{"formula": "PbHgBr2I2", "sg": "C2/m, no. 12", "xc": "MACE-MPA-0+D3(BJ) (machine-learned potential)", "remark": "without LO-TO splitting", "ω_max(Γ) [cm-1]": 128}
{"formula": "Ba2MgS3", "sg": "Immm, no. 71", "xc": "DFT (PBEsol)", "remark": "without LO-TO splitting", "ω_max(Γ) [cm-1]": 256}
{"formula": "Na2SbO3F", "sg": "I4mm, no. 107", "xc": "DFT (PBEsol)", "remark": "without LO-TO splitting", "ω_max(Γ) [cm-1]": 733}
{"formula": "Na4H3F", "sg": "I4/mmm, no. 139", "xc": "HSE06 hybrid DFT", "remark": "without LO-TO splitting", "ω_max(Γ) [cm-1]": 846}
{"formula": "Pb2SnSe2Te", "sg": "P-3m1, no. 164", "case": "+4.5% biaxial strain in the (10-10) plane, other dimensions held", "xc": "SevenNet-0 (machine-learned potential)", "remark": "without LO-TO splitting", "ω_max(Γ) [cm-1]": 132}
{"formula": "MoNiAl2", "sg": "Fm-3m, no. 225", "case": "+3% biaxial strain in the (001) plane, other dimensions held", "xc": "MACE-MPA-0 (machine-learned potential)", "remark": "without LO-TO splitting", "ω_max(Γ) [cm-1]": 282}
{"formula": "PbSnS2", "sg": "R-3m, no. 166", "xc": "PET-OMat-S (machine-learned potential)", "remark": "without LO-TO splitting", "ω_max(Γ) [cm-1]": 224}
{"formula": "W4AlGe", "sg": "I422, no. 97", "case": "on the lattice of Ta4AlGe", "xc": "r2SCAN meta-GGA", "remark": "without LO-TO splitting", "ω_max(Γ) [cm-1]": 411}
{"formula": "CuScCl4", "sg": "I-4, no. 82", "xc": "vdW-DF-cx", "remark": "without LO-TO splitting", "ω_max(Γ) [cm-1]": 369}
{"formula": "NaCl-type ZnTe", "xc": "HSE06 hybrid DFT", "remark": "without LO-TO splitting", "ω_max(Γ) [cm-1]": 42, "experiment": "ZnTe (zinc blende, F-43m): highest zone-centre phonon 177 cm⁻¹ (single crystal, 300 K, off-resonance Raman)"}
{"formula": "GaAl3BAs5", "sg": "R3m", "xc": "DFT (PBEsol)", "remark": "without LO-TO splitting", "ω_max(Γ) [cm-1]": 623}
{"formula": "MnPb4", "sg": "Im-3m", "xc": "HSE06 hybrid DFT", "remark": "without LO-TO splitting", "ω_max(Γ) [cm-1]": 180}